Computed values

Calculations on Tl<sub>2</sub>Li<sub>2</sub>SeTe (No. 99) with HSE yield a theoretical energy gap of 1.27 eV. Calculations on Hf<sub>6</sub>CuTeSe (No. 174) with HISS+SOC yield a theoretical energy gap of 0.00 eV. Calculations on Co<sub>6</sub>CuAg intermetallic (No. 25) (under an applied pressure of 10 GPa) with DFT-LDA yield a theoretical energy gap of 0.00 eV. With HSE06+D3(BJ), we obtain for C<sub>8</sub>H<sub>10</sub>P<sub>2</sub> (No. 14) a theoretical energy gap of 4.52 eV. With GGA-PBEsol, we obtain for Heusler TiRu<sub>2</sub>Ga a theoretical energy gap of 0.00 eV. Calculations on C<sub>10</sub>H<sub>4</sub>Br<sub>2</sub>N<sub>4</sub>S<sub>4</sub> (No. 14) (under an applied pressure of 2 GPa) with DD-RSH-CAM yield a theoretical energy gap of 2.61 eV. Calculations on Pt2NiAgCo8 (P2/m) (-1% uniaxial strain along [010]) with HSE yield a theoretical energy gap of 0.00 eV. Calculations on Ti8Fe6IrPt (I4/mmm) (-2% biaxial strain in the (110) plane) with HSE12s yield a theoretical energy gap of 0.00 eV. With r²SCAN, we obtain for the lanthanum nickel zinc antimonide La<sub>2</sub>Ni<sub>3</sub>ZnSb<sub>4</sub> (No. 115) (+0.5% [110] uniaxial strain) a theoretical energy gap of 0.00 eV. Calculations on BaGeAs<sub>2</sub>O<sub>8</sub> (No. 12) (-1.6% biaxial strain parallel to (001)) with PBEsol+D3 yield a theoretical energy gap of 3.19 eV. With r²SCAN, we obtain for MnCoPd2 (C2/m) (on the lattice of MnCoNi2) a theoretical energy gap of 0.00 eV. With GLLB-SC, we obtain for ruthenium tetraoxide (No. 15) (+1.5% [100] uniaxial strain) a theoretical energy gap of 3.84 eV. With r2SCAN+SOC, we obtain for HfReS<sub>2</sub>Se<sub>2</sub> (No. 164) a theoretical energy gap of 0.00 eV. Measurements on unstrained Hf3Ge2 (P4/mbm) find a band gap of 0 eV (metallic, no gap). Calculations on Hf3Ge2 (P4/mbm) (-3.6% biaxial strain in the (001) plane) with HSEsol+SOC yield a theoretical energy gap of 0.00 eV. Calculations on Al<sub>8</sub>Sb<sub>7</sub>As (No. 42) with BLYP yield a theoretical energy gap of 1.31 eV. With HSE, we obtain for H<sub>4</sub>NiO<sub>2</sub>Br<sub>2</sub> (No. 12) a theoretical energy gap of 3.51 eV. With revM11, we obtain for the barium strontium palladium telluride Ba<sub>3</sub>SrPd<sub>4</sub>Te<sub>4</sub> (No. 5) (+0.75% biaxial strain parallel to (010)) a theoretical energy gap of 4.94 eV. Calculations on carbon diselenide (No. 167) (under an applied pressure of 1 GPa) with LC-ωPBE yield a theoretical energy gap of 7.61 eV. With r²SCAN, we obtain for AgCuHgGeS<sub>4</sub> (No. 82) (-3% [100] uniaxial strain) a theoretical energy gap of 0.26 eV. With r2SCAN+SOC, we obtain for Mo<sub>2</sub>Ru<sub>5</sub> intermetallic (No. 166) a theoretical energy gap of 0.00 eV. Calculations on ZrFeCoGa intermetallic (No. 216) with DFT-LDA yield a theoretical energy gap of 0.00 eV. With r2SCAN+rVV10, we obtain for Ti<sub>3</sub>Ag intermetallic (No. 221) a theoretical energy gap of 0.00 eV. With WC, we obtain for ordered In0.25Ga0.25Al0.5Sb (P222) ([010]–[100] shear strain: +1.12%) a theoretical energy gap of 0.00 eV. Calculations on WMnSr2O6 (P2_1/c) (+2.4% biaxial strain parallel to (100), zero out-of-plane strain) with r2SCAN+rVV10 (remark: not the ground state) yield a theoretical energy gap of 1.12 eV. When unstrained Bi2Te3 (phase not stated) is measured, the band gap is 0.15 eV (approximate value). With DFT-LDA, we obtain for dibismuth tritelluride (No. 164) (-1% biaxial strain parallel to (0001)) a theoretical energy gap of 0.63 eV. With SOGGA11-X, we obtain for CuAgSiSSe<sub>2</sub> (No. 4) a theoretical energy gap of 3.92 eV. Calculations on Be<sub>4</sub>Mg<sub>2</sub>SeTe<sub>5</sub> (No. 8) (under an applied pressure of 1 GPa) with GGA-PBEsol yield a theoretical energy gap of 1.95 eV. With GGA-PBEsol, we obtain for the silver iridium bromide Ag<sub>2</sub>IrBr<sub>6</sub> (No. 225) (at the lattice parameters of K<sub>2</sub>IrBr<sub>6</sub>) a theoretical energy gap of 0.00 eV. Calculations on Ag2MnGeS4 (I-4) (spins up-up-down) with HSE yield a theoretical energy gap of 2.16 eV. Calculations on the hafnium tin tungsten oxide HfSnW<sub>2</sub>O<sub>10</sub> (No. 8) with GGA-PBEsol yield a theoretical energy gap of 0.41 eV. Calculations on C<sub>23</sub>H<sub>25</sub>NO<sub>4</sub> (No. 2) (under an applied pressure of 1 GPa) with HSE06+D3 yield a theoretical energy gap of 2.63 eV. With HSE, we obtain for the zirconium molybdenum tungsten oxide ZrMoWO<sub>8</sub> (No. 8) a theoretical energy gap of 4.19 eV.